Simulation summary

| Crystal | Symmetry | Method | Computed band gap [eV] | experiment |
|---|---|---|---|---|
| AlLiSi₃As₄ | Pmc2₁ | HSE06 hybrid DFT | 1.06 | - |
| ZnMgLi₅As₃ | P3m1 | DD-RSH-CAM with spin-orbit coupling | 1.58 | - |
| Al₃₂O₄₇ | P2 | HSE06 hybrid DFT | 4.37 | - |
| Al₂CaO₄ | P6₃mc | an optimally tuned hybrid | 5.63 | - |
| Ba4MgSnNb2O12 | R-3m | r2SCAN meta-GGA | 3.95 | - |
| ScCrS3 | P6322 | HSE06 hybrid DFT | 1.97 | - |
| ZnBeTe2 | I-42d | HSE06+D3 | 2.68 | - |
| ordered ZnGe₀.₅Si₀.₅As₂ | I-4 | HSE06 hybrid DFT | 1.41 | - |
| RhMn | Pm-3m | r2SCAN meta-GGA | 0.00 | - |
| Ta3Al2 | Cmmm | r2SCAN meta-GGA | 0.00 | - |
| RuTeSe | P213 | HSE06 hybrid DFT | 1.28 | - |
| SnLa₂O₅ | Pnma | HSE06 hybrid DFT | 4.56 | - |
| Al₃Be₄Si₅C₇N₃ | R3m | DD-r2SCANH | 1.99 | - |
| Re₂WN | P-3m1 | r2SCAN meta-GGA | 0.00 | - |
| CdCaO₂ | R-3m | HSE06 hybrid DFT | 3.36 | Cd0.5Ca0.5O (alloy, Fm-3m): optical gap = 2.83 eV |
| CdGaAsS | Pmn21 | HSE06 hybrid DFT | 1.56 | - |